In experiments on ScPO4 (I41/amd), a = 6.573, c = 5.792 Å (powder X-ray diffraction). r2SCAN predicts that zircon-type scandium orthophosphate has an a-axis lattice constant of 6.592 Å and a c-axis lattice parameter of 5.803 Å.
r2SCAN predicts that rhombohedral ScLaBiFeO6 [R3, rhombohedral] (remark: not the ground state) has a Voigt–Reuss–Hill shear modulus of 63.62 GPa, an isotropic Young's modulus in the Voigt–Reuss–Hill (VRH) scheme of 163.2 GPa, an elastic stiffness coefficient c11 of 262.9 GPa, an elastic stiffness coefficient c12 of 122.5 GPa, an elastic stiffness coefficient c13 of 70.36 GPa and an elastic stiffness coefficient c33 of 145.7 GPa.
Experimentally, Nb2O5 (phase not stated) has a formation enthalpy of -1900.8 kJ/mol (298 K). PBEsol gives orthorhombic Nb2O5 (niobium(V) oxide) [Cmcm, orthorhombic] a formation energy of -2.68 eV/atom.
PBE predicts that Cu2InGaO4 [P-3m1] has an electron band mass of 0.45 mₑ.
PBE gives tetragonal ZnIn2 [I4/mcm, tetragonal] a lowest q = 0 optical phonon frequency ν_opt (minus sign if imaginary) of 46.68 1/cm.
HSE06@PBE gives the (110) face of cubic LiMgAs [F-43m, cubic] (slab thickness = 4.4 Å) a valence band maximum below the vacuum level of 4.94 eV.
PBEsol predicts that the (10-10) face of InGaO3 II (slab thickness = 5.8 Å) has a valence band maximum below the vacuum level of 6.39 eV.
PBE predicts that the (0001) face of hexagonal Sn (tin) [P6_3/mmc, hexagonal] (H-terminated 7.7 Å slab) has a valence band maximum below the vacuum level of 4.73 eV.
PW91 gives a neutral N-site vacancy (site 2 of 2) in trigonal Ti4CN3 [P-3m1, trigonal] (32-atom supercell, elemental reference states) (remark: doubtful: it includes the strain energy of another functional's geometry) a defect formation enthalpy ΔHf of 3.68 eV.
LDA predicts that orthorhombic CsRbPdBr5Cl [Imm2, orthorhombic] (remark: doubtful: it includes the strain energy of another functional's geometry) has a mixing energy relative to CsRbPdCl6 and CsRbPdBr6 in the F-43m structure of 2.829 meV/atom.
PBE predicts that the (110) surface of anatase-type ZrO2 [I41/amd] (7.1 Å film) has a valence band maximum below the vacuum level of 5.96 eV.
PBEsol gives a neutral Ti-site vacancy (site 1 of 2) in tetragonal Ti2TaWN2 [P4mm, tetragonal] (supercell of 24 atoms) an electronic DOS in a window of about ±0.4 eV centered on the Fermi energy of 0.763 states/eV per atom.